Sb6Se2Te7 [C2/m]
functional: LDA (VWN)
remark: doubtful: the gap is so narrow that the bands may be crossed or inverted
calculated lowest direct band-gap energy E_dir: 0.108 eV

LiRh2As [Fm-3m], 12 GPa
functional: optB88-vdW
V/N: 12.3 Å3/atom

14H-SiC [P3m1]
functional: revTPSS
calculated lowest direct band-gap energy E_dir: 2.756 eV
measured: SiC (3C, F-43m): smallest direct gap = 6.0 eV (298 K)

WP2 [P63/mmc]
functional: SCAN
V/N: 16.4 Å3/atom
measured: WP2 (Cmc21): volume = 14.64 Å³/atom (diffraction)

1T-TaSe2 [P-3m1], on the lattice of HfSe2
functional: PBE+D3(BJ)
average distance from each atom to its closest neighbor: 2.649 Å
mean bond length between the Ta site and its 6 nearest neighbours: 2.649 Å

ZrV2N3 [I4/mmm]
functional: MACE-MPA-0 (machine-learned potential)
V/N: 10.2 Å3/atom

Sr2BiFeO6 [Fm-3m]
functional: GGA-PBEsol
remark: not the ground state; doubtful
compression modulus: 130 GPa

WMo3SSe7, two-dimensional crystal
functional: WC
conduction-band effective mass: 0.45 m0

CdHg4Te5 [Imm2]
functional: Stillinger-Weber (force field)
lowest zone-centre optic mode frequency (negative when imaginary): 33.19 cm-1

Ta4NbC5 [C2/m]
functional: PET-OMAD-S (machine-learned potential)
V/N: 11.0 Å3/atom

ErNb [P-6m2]
functional: GGA-PBEsol
ΔH_f: 0.41 eV atom⁻¹

MoSe2, two-dimensional crystal, in-plane uniaxial ε = +2.4%, ⊥ shortest lattice translation, other dimensions kept constant
functional: DFT-LDA
lowest zone-centre optic mode frequency (negative when imaginary): 168.7 cm-1

PtCu [P4mm], -4.5% axial strain along [100] at fixed cross-section
functional: DFT-LDA
electronic DOS in a window of about ±0.2 eV centered on the Fermi energy: 0.715 states/eV per atom
longitudinal stress in uniaxial tension (+) or compression (−): -21.91 GPa

KZnLaH6 [P3m1]
functional: GGA-PBEsol
calculated E_g: 1.34 eV

Ba3Bi2O6 [I4/mmm]
functional: GGA-PBEsol
V/N: 19.1 Å3/atom

GaInN2 [C2/m]
functional: HSE
calculated lowest direct band-gap energy E_dir: 1.703 eV
measured: In0.5Ga0.5N (alloy, wurtzite, P63mc): band gap = 1.75 eV (film, 295 K, optical absorption)